Simulation summary

With r²SCAN+rVV10, we obtain for an AlCd2AgS4(101) slab (space group I-42m) a VBM depth below vacuum of 6.06 eV.
Calculations on an ordered Cd0.8Zn0.2S(210) slab (space group I-4) with r²SCAN+rVV10 yield a VBM depth below vacuum of 6.22 eV.
With r2SCAN meta-GGA, we obtain for the (100) surface of CaAl4O7 (space group C2/c) a VBM depth below vacuum of 7.29 eV.
Calculations on a Ni2MgO4(001) slab (space group I4_1/amd) with r2SCAN meta-GGA yield a VBM depth below vacuum of 5.41 eV.
With r²SCAN+rVV10, we obtain for an Al2CTe(101) slab (space group I-42d) a VBM depth below vacuum of 4.69 eV.
Calculations on a chalcopyrite silver gallium telluride(110) slab with r²SCAN+rVV10 yield a VBM depth below vacuum of 5.39 eV.
With r2SCAN meta-GGA, we obtain for a Mg2LaH7(100) slab (space group P4_12_12) a VBM depth below vacuum of 5.18 eV.
Calculations on an In3ScS6(001) slab (space group I4_1/amd) with r2SCAN meta-GGA yield a VBM depth below vacuum of 6.19 eV.
Calculations on a Sn5S6(110) slab (space group C2/m) with r2SCAN meta-GGA yield a VBM depth below vacuum of 5.14 eV.
With r²SCAN+rVV10, we obtain for an AgGaSe2O8(001) slab (space group C2/m) a VBM depth below vacuum of 6.15 eV.
With r2SCAN meta-GGA, we obtain for a calcite-type scandium borate(10-14) slab a VBM depth below vacuum of 7.10 eV.
Calculations on an α-manganese tetrafluoride(101) slab with r²SCAN+U yield a VBM depth below vacuum of 10.05 eV.
Calculations on the (010) surface of Rb2LiAsO4 (space group Cmc21) with r2SCAN meta-GGA yield a VBM depth below vacuum of 4.42 eV.
Calculations on a SrICl(001) slab (space group Pnma) with r²SCAN+rVV10 yield a VBM depth below vacuum of 7.12 eV.
With r2SCAN meta-GGA, we obtain for the (100) surface of Ca2BN2Cl (space group Pnma) a VBM depth below vacuum of 4.79 eV.
Calculations on a C6O3N6(10-11) slab (space group P6_3/m) with r²SCAN+D4 yield a VBM depth below vacuum of 7.59 eV.
Calculations on the (100) surface of Ag3SbSe2S2 (space group C2) with r²SCAN+rVV10 yield a VBM depth below vacuum of 5.77 eV.
Calculations on the (001) surface of LaBi2O4Br (space group P4/mmm) with r2SCAN meta-GGA yield a VBM depth below vacuum of 6.98 eV.
Calculations on an Ag2SiS3(001) slab (space group P2_1/c) with r2SCAN meta-GGA yield a VBM depth below vacuum of 5.72 eV.
With r²SCAN+rVV10, we obtain for a Na2RbP(111) slab (space group Fm-3m) a VBM depth below vacuum of 1.78 eV.
With r2SCAN meta-GGA, we obtain for a LiPH2Se2(001) slab (space group C2/m) a VBM depth below vacuum of 5.34 eV.
Calculations on the (100) surface of rock-salt SnSe (space group Fm-3m) with r²SCAN+rVV10 yield a VBM depth below vacuum of 4.02 eV. When SnSe (orthorhombic (GeS-type, Pnma)) is measured, the ionisation energy is 4.92 eV ((100) face, XPS secondary cut-off).
With r²SCAN+U, we obtain for a Ti3GeO8(101) slab (space group C222) a VBM depth below vacuum of 7.37 eV.
With r2SCAN meta-GGA, we obtain for the (10-11) surface of Ba2H3Br (space group P-3m1) a VBM depth below vacuum of 4.29 eV.